Calculated properties

According to Boltzmann equation in r2SCAN, GaO4ScZn (R3m) has an off-diagonal share of the lattice thermal conductivity at 300 K from r2SCAN Boltzmann transport of 1.84 %, a ratio of maximum to minimum directional lattice thermal conductivity at 300 K from the Boltzmann transport equation with the r2SCAN functional of 1.71, a minimum principal component of κph(300 K) from the BTE at the r²SCAN level of 9.91 W/m-K, an average relative linewidth ⟨Γ/ω⟩ at 300 K from the r2SCAN phonon Boltzmann equation of 1.94 % and an average lattice thermal conductivity at 300 K (r2SCAN) of 14.6 W/m-K.
According to Boltzmann equation in r2SCAN, CdCsSe3Tb (Cmcm) has an off-diagonal share of the lattice thermal conductivity at 300 K from r2SCAN Boltzmann transport of 7.56 %, a ratio of maximum to minimum directional lattice thermal conductivity at 300 K from the Boltzmann transport equation with the r2SCAN functional of 3.86, a minimum principal component of κph(300 K) from the BTE at the r²SCAN level of 0.43 W/m-K, an average relative linewidth ⟨Γ/ω⟩ at 300 K from the r2SCAN phonon Boltzmann equation of 2.44 % and an average lattice thermal conductivity at 300 K (r2SCAN) of 1 W/m-K.
According to Boltzmann equation in r2SCAN+rVV10, As4Rb2Zn5 (Cmcm) has an off-diagonal share of the lattice thermal conductivity at 300 K from r2SCAN Boltzmann transport of 16.41 %, a ratio of maximum to minimum directional lattice thermal conductivity at 300 K from the Boltzmann transport equation with the r2SCAN functional of 1.42, a minimum principal component of κph(300 K) from the BTE at the r²SCAN level of 1.33 W/m-K, an average relative linewidth ⟨Γ/ω⟩ at 300 K from the r2SCAN phonon Boltzmann equation of 4.18 % and a r2SCAN BTE lattice thermal conductivity at 300 K, averaged over x, y and z of 1.69 W/m-K.
According to Boltzmann equation in r2SCAN, OSeZn2 (I-42d) has an off-diagonal share of the lattice thermal conductivity at 300 K from r2SCAN Boltzmann transport of 1.43 %, a ratio of maximum to minimum directional lattice thermal conductivity at 300 K from the Boltzmann transport equation with the r2SCAN functional of 1.13, a minimum principal component of κph(300 K) from the BTE at the r²SCAN level of 10.84 W/m-K, an average relative linewidth ⟨Γ/ω⟩ at 300 K from the r2SCAN phonon Boltzmann equation of 1.03 % and a r2SCAN BTE lattice thermal conductivity at 300 K, averaged over x, y and z of 11.32 W/m-K.
At the Boltzmann equation in r2SCAN level, Bi6O12Se (R-3) shows an off-diagonal share of the lattice thermal conductivity at 300 K from r2SCAN Boltzmann transport of 26.19 %, a r2SCAN anisotropy ratio (max/min) of the lattice thermal conductivity κL at 300 K of 1.69, a lattice thermal conductivity along the least conductive direction at 300 K (r2SCAN) of 1.37 W/m-K, a r2SCAN average phonon linewidth-to-frequency ratio at 300 K of 4.7 % and a r2SCAN BTE lattice thermal conductivity at 300 K, averaged over x, y and z of 1.68 W/m-K.
According to Boltzmann equation in r2SCAN, GaNOZn (Pmc21) has an off-diagonal share of the lattice thermal conductivity at 300 K from r2SCAN Boltzmann transport of 0.34 %, a ratio of maximum to minimum directional lattice thermal conductivity at 300 K from the Boltzmann transport equation with the r2SCAN functional of 1.34, a minimum principal component of κph(300 K) from the BTE at the r²SCAN level of 32.28 W/m-K, an average relative linewidth ⟨Γ/ω⟩ at 300 K from the r2SCAN phonon Boltzmann equation of 0.95 % and a r2SCAN BTE lattice thermal conductivity at 300 K, averaged over x, y and z of 38.24 W/m-K.
At the Boltzmann equation in r2SCAN level, Ba9CN10Nb2O (P-1) shows an off-diagonal share of the lattice thermal conductivity at 300 K from r2SCAN Boltzmann transport of 43.89 %, a ratio of maximum to minimum directional lattice thermal conductivity at 300 K from the Boltzmann transport equation with the r2SCAN functional of 1.15, a minimum principal component of κph(300 K) from the BTE at the r²SCAN level of 0.84 W/m-K, an average relative linewidth ⟨Γ/ω⟩ at 300 K from the r2SCAN phonon Boltzmann equation of 5.24 % and a r2SCAN BTE lattice thermal conductivity at 300 K, averaged over x, y and z of 0.92 W/m-K.
At the Boltzmann equation in r2SCAN level, Y6TeO12 (R-3) shows an off-diagonal share of the lattice thermal conductivity at 300 K from r2SCAN Boltzmann transport of 6.00 %, a ratio of maximum to minimum directional lattice thermal conductivity at 300 K from the Boltzmann transport equation with the r2SCAN functional of 1.31, a minimum principal component of κph(300 K) from the BTE at the r²SCAN level of 5.90 W/m-K, a r2SCAN average phonon linewidth-to-frequency ratio at 300 K of 1.6 % and an average lattice thermal conductivity at 300 K (r2SCAN) of 6.5 W/m-K.
At the Boltzmann equation in r2SCAN level, LaLi3Sb2 (P-3m1) shows an off-diagonal share of the lattice thermal conductivity at 300 K from r2SCAN Boltzmann transport of 3.54 %, a r2SCAN anisotropy ratio (max/min) of the lattice thermal conductivity κL at 300 K of 1.24, a lattice thermal conductivity along the least conductive direction at 300 K (r2SCAN) of 3.19 W/m-K, a r2SCAN average phonon linewidth-to-frequency ratio at 300 K of 2.7 % and a r2SCAN BTE lattice thermal conductivity at 300 K, averaged over x, y and z of 3.70 W/m-K.
According to Boltzmann equation in r2SCAN+rVV10, Au2BeSiTe4 (I-4) has an off-diagonal share of the lattice thermal conductivity at 300 K from r2SCAN Boltzmann transport of 27.00 %, a ratio of maximum to minimum directional lattice thermal conductivity at 300 K from the Boltzmann transport equation with the r2SCAN functional of 1.31, a minimum principal component of κph(300 K) from the BTE at the r²SCAN level of 0.33 W/m-K, a mean fractional phonon linewidth ⟨Γ/ω⟩ at T = 300 K from vdW-corrected r²SCAN of 8.0 % and a r2SCAN BTE lattice thermal conductivity at 300 K, averaged over x, y and z of 0.40 W/m-K.
At the Boltzmann equation in r2SCAN level, GaNd3Te2 (Immm) shows an off-diagonal share of the lattice thermal conductivity at 300 K from r2SCAN Boltzmann transport of 1.96 % and an average relative linewidth ⟨Γ/ω⟩ at 300 K from the r2SCAN phonon Boltzmann equation of 0.60 %.
At the Boltzmann equation in r2SCAN level, Bi2O9Si3 (P63/m) shows an off-diagonal share of the lattice thermal conductivity at 300 K from r2SCAN Boltzmann transport of 10.88 %, a r2SCAN anisotropy ratio (max/min) of the lattice thermal conductivity κL at 300 K of 1.12, a lattice thermal conductivity along the least conductive direction at 300 K (r2SCAN) of 2.49 W/m-K, a r2SCAN average phonon linewidth-to-frequency ratio at 300 K of 2.2 % and a r2SCAN BTE lattice thermal conductivity at 300 K, averaged over x, y and z of 2.69 W/m-K.
At the Boltzmann equation in r2SCAN level, alumotantite (AlO4Ta) shows an off-diagonal share of the lattice thermal conductivity at 300 K from r2SCAN Boltzmann transport of 5.53 %, a ratio of maximum to minimum directional lattice thermal conductivity at 300 K from the Boltzmann transport equation with the r2SCAN functional of 2.04, a minimum principal component of κph(300 K) from the BTE at the r²SCAN level of 6.89 W/m-K, a r2SCAN average phonon linewidth-to-frequency ratio at 300 K of 1.2 % and an average lattice thermal conductivity at 300 K (r2SCAN) of 11.2 W/m-K. Measurements on AlO4Ta (C2/m) find a thermal conductivity of 3.9 W/(m K) (polycrystal, 94.5% dense, 298 K, laser flash with DSC heat capacity).
According to Boltzmann equation in r2SCAN+rVV10, Cu2S (P43212) has an off-diagonal share of the lattice thermal conductivity at 300 K from r2SCAN Boltzmann transport of 18.70 %, a maximum-to-minimum directional phonon thermal conductivity ratio at 300 K from vdW-corrected r²SCAN of 1.31, a lattice thermal conductivity along the least conductive direction at 300 K (dispersion-corrected r2SCAN) of 1.01 W/m-K, a mean fractional phonon linewidth ⟨Γ/ω⟩ at T = 300 K from vdW-corrected r²SCAN of 5.7 % and a r2SCAN BTE lattice thermal conductivity at 300 K, averaged over x, y and z of 1.22 W/m-K. When Cu2S (phase not stated) is measured, the thermal conductivity is 0.418 W/(m K) (293.2 K).
At the Boltzmann equation in r2SCAN level, BiO3Y (R3c) shows an off-diagonal share of the lattice thermal conductivity at 300 K from r2SCAN Boltzmann transport of 11.00 %, a ratio of maximum to minimum directional lattice thermal conductivity at 300 K from the Boltzmann transport equation with the r2SCAN functional of 1.02, a lattice thermal conductivity along the least conductive direction at 300 K (r2SCAN) of 3.36 W/m-K, an average relative linewidth ⟨Γ/ω⟩ at 300 K from the r2SCAN phonon Boltzmann equation of 4.10 % and a r2SCAN BTE lattice thermal conductivity at 300 K, averaged over x, y and z of 3.39 W/m-K.
According to Boltzmann equation in r2SCAN, Ba3Sn2O7 (I4/mmm) has an off-diagonal share of the lattice thermal conductivity at 300 K from r2SCAN Boltzmann transport of 5.46 %, a ratio of maximum to minimum directional lattice thermal conductivity at 300 K from the Boltzmann transport equation with the r2SCAN functional of 1.87, a minimum principal component of κph(300 K) from the BTE at the r²SCAN level of 3.35 W/m-K, an average relative linewidth ⟨Γ/ω⟩ at 300 K from the r2SCAN phonon Boltzmann equation of 2.36 % and a r2SCAN BTE lattice thermal conductivity at 300 K, averaged over x, y and z of 5.29 W/m-K.
At the Boltzmann equation in r2SCAN level, Rb2NiF6 (Fm-3m) shows an off-diagonal share of the lattice thermal conductivity at 300 K from r2SCAN Boltzmann transport of 11.16 %, a ratio of maximum to minimum directional lattice thermal conductivity at 300 K from the Boltzmann transport equation with the r2SCAN functional of 1.00, a minimum principal component of κph(300 K) from the BTE at the r²SCAN level of 1.40 W/m-K, a r2SCAN average phonon linewidth-to-frequency ratio at 300 K of 6.1 % and an average lattice thermal conductivity at 300 K (r2SCAN) of 1.4 W/m-K.
According to Boltzmann equation in r2SCAN, Cu2O3Si (Cmc21) has an off-diagonal share of the lattice thermal conductivity at 300 K from r2SCAN Boltzmann transport of 9.49 %, a ratio of maximum to minimum directional lattice thermal conductivity at 300 K from the Boltzmann transport equation with the r2SCAN functional of 1.70, a minimum principal component of κph(300 K) from the BTE at the r²SCAN level of 2.82 W/m-K, an average relative linewidth ⟨Γ/ω⟩ at 300 K from the r2SCAN phonon Boltzmann equation of 2.82 %, a r2SCAN BTE lattice thermal conductivity at 300 K, averaged over x, y and z of 3.73 W/m-K and an average lattice thermal conductivity at 300 K for a grain size of 20 nm (r2SCAN) of 2.57 W/m-K.
According to Boltzmann equation in r2SCAN+rVV10, ordered CdTe0.25Se0.75 (R3m) has an off-diagonal share of the lattice thermal conductivity at 300 K from r2SCAN Boltzmann transport of 4.00 %, a ratio of maximum to minimum directional lattice thermal conductivity at 300 K from the Boltzmann transport equation with the r2SCAN functional of 1.10, a minimum principal component of κph(300 K) from the BTE at the r²SCAN level of 3.26 W/m-K, an average relative linewidth ⟨Γ/ω⟩ at 300 K from the r2SCAN phonon Boltzmann equation of 3.00 % and an isotropically averaged lattice contribution to the thermal conductivity at 300 K (vdW-corrected r2SCAN) of 3.5 W/m-K.
At the Boltzmann equation in r2SCAN level, scheelite-type GeHfO4 shows an off-diagonal share of the lattice thermal conductivity at 300 K from r2SCAN Boltzmann transport of 2.99 %, a ratio of maximum to minimum directional lattice thermal conductivity at 300 K from the Boltzmann transport equation with the r2SCAN functional of 1.42, a minimum principal component of κph(300 K) from the BTE at the r²SCAN level of 9.72 W/m-K, an average relative linewidth ⟨Γ/ω⟩ at 300 K from the r2SCAN phonon Boltzmann equation of 1.08 % and an average lattice thermal conductivity at 300 K (r2SCAN) of 12.46 W/m-K.
According to Boltzmann equation in r2SCAN, Sr6ZrO8 (Fm-3m) has an off-diagonal share of the lattice thermal conductivity at 300 K from r2SCAN Boltzmann transport of 7.66 %, a ratio of maximum to minimum directional lattice thermal conductivity at 300 K from the Boltzmann transport equation with the r2SCAN functional of 1.00, a minimum principal component of κph(300 K) from the BTE at the r²SCAN level of 4.79 W/m-K, an average relative linewidth ⟨Γ/ω⟩ at 300 K from the r2SCAN phonon Boltzmann equation of 2.92 % and an average lattice thermal conductivity at 300 K (r2SCAN) of 4.79 W/m-K.
At the Boltzmann equation in r2SCAN level, Ba4O10Ti3 (Fmm2) shows an off-diagonal share of the lattice thermal conductivity at 300 K from r2SCAN Boltzmann transport of 15.92 %, a ratio of maximum to minimum directional lattice thermal conductivity at 300 K from the Boltzmann transport equation with the r2SCAN functional of 1.77, a minimum principal component of κph(300 K) from the BTE at the r²SCAN level of 2.39 W/m-K, an average relative linewidth ⟨Γ/ω⟩ at 300 K from the r2SCAN phonon Boltzmann equation of 4.21 % and an average lattice thermal conductivity at 300 K (r2SCAN) of 3.46 W/m-K.
According to Boltzmann equation in r2SCAN, MnSe4Zr2 (C2/m) has an off-diagonal share of the lattice thermal conductivity at 300 K from r2SCAN Boltzmann transport of 4.59 % and an average relative linewidth ⟨Γ/ω⟩ at 300 K from the r2SCAN phonon Boltzmann equation of 1.83 %.
According to Boltzmann equation in r2SCAN+rVV10, Mg4Nb2O9 (P-3c1) has an off-diagonal share of the lattice thermal conductivity at 300 K from r2SCAN Boltzmann transport of 7.56 %, a maximum-to-minimum directional phonon thermal conductivity ratio at 300 K from vdW-corrected r²SCAN of 1.05, a lattice thermal conductivity along the least conductive direction at 300 K (dispersion-corrected r2SCAN) of 8.05 W/m-K, a mean fractional phonon linewidth ⟨Γ/ω⟩ at T = 300 K from vdW-corrected r²SCAN of 1.7 % and a r2SCAN BTE lattice thermal conductivity at 300 K, averaged over x, y and z of 8.19 W/m-K.